Simulation summary

Q: What does r2SCAN give for VMoO5 [P4/n]?
A: The density is 4.00 g/cm³, the energy above competing phases is 2 meV/atom and the cohesive energy is 5.82 eV/atom.

Task: estimate the r2SCAN result for Y$_3$AsTe$_2$Cl$_2$ [Cmmm].
Answer: volume 30.9 Å³ per atom

Q: What does PBE give for Ag12Te5S2 [P1]?
A: The volume is 23.5 Å³ per atom.

Task: estimate the DD-RSH-CAM with spin-orbit coupling result for tetragonal AIS.
Answer: calculated excess of the least direct gap over the band gap by DD-RSH-CAM 0.00 eV

Q: What does the RPA on formation and cohesion (on PBE's orbitals) give for Ti$_3$NH$_4$ [R$\bar{3}$m]?
A: The formation energy by the RPA is -0.80 eV per atom and the cohesive energy by the RPA is 4.24 eV per atom.

Q: What does r²SCAN+rVV10 give for Bi$_2$GaAlO$_6$ [Cm]?
A: The density is 8.28 g/cm³, the energy above competing phases is 35 meV/atom and the cohesive energy is 4.93 eV/atom.

Q: What does r2SCAN give for U4Si3 [C2/m]?
A: The energy of formation is -0.33 eV per atom.

Q: What does r2SCAN give for EuGaBS$_4$ [P2]?
A: The net moment is 1.00 μB per atom.

Q: What does r2SCAN give for CrPS [Pmn2$_1$]?
A: The spin polarisation of a current along its best direction is 0.0 %, the largest altermagnetic splitting is 0.00 eV, the mean altermagnetic splitting is 0.000 eV and the lead of the best altermagnetic order over the best other is -116.7 meV per magnetic atom.

Q: What does PBE give for Zr2Sb [I4/mmm]?
A: The net moment is 0.00 μB per atom.

Q: What does r2SCAN give for Mg$_3$NbB$_6$ [R3m]?
A: The energy of formation is -0.35 eV per atom.

Task: estimate the r²SCAN+rVV10 result for sodium selenide [I4$_1$/acd].
Answer: calculated least direct gap 2.48 eV

Q: What does PBEsol give for Rb$_5$Au$_3$S$_4$ [C2]?
A: The Debye mean of the sound speeds is 1.17 km/s, the highest sound speed in any direction is 2.79 km/s, the lowest sound speed in any direction is 0.78 km/s, the acoustic impedance of a polycrystal is 9.8 MRayl and the least lattice thermal conductivity at 300 K by Cahill's model is 0.22 W/(m K).

In the lab, AgAuF4 (I4/mcm) shows a volume of 15.12 Å³/atom (diffraction).
Q: What does r2SCAN give for silver tetrafluoroaurate [P4/mcc]?
A: The volume is 15.1 Å³ per atom.

Q: What does r2SCAN give for BiRuF$_6$ [R$\bar{3}$]?
A: The mean voltage with Li down to 1.5 V is 3.36 V, the capacity for Li down to 1.5 V is 379 mAh/g and the change of volume with Li down to 1.5 V is 20 %.

Q: What does r²SCAN+U give for U$_5$O$_{13}$ [Pbcm]?
A: The largest atomic moment is 0.90 μB, the magnetisation is 0.00 T and the lead of parallel spins over the best other order is -8 meV per magnetic atom.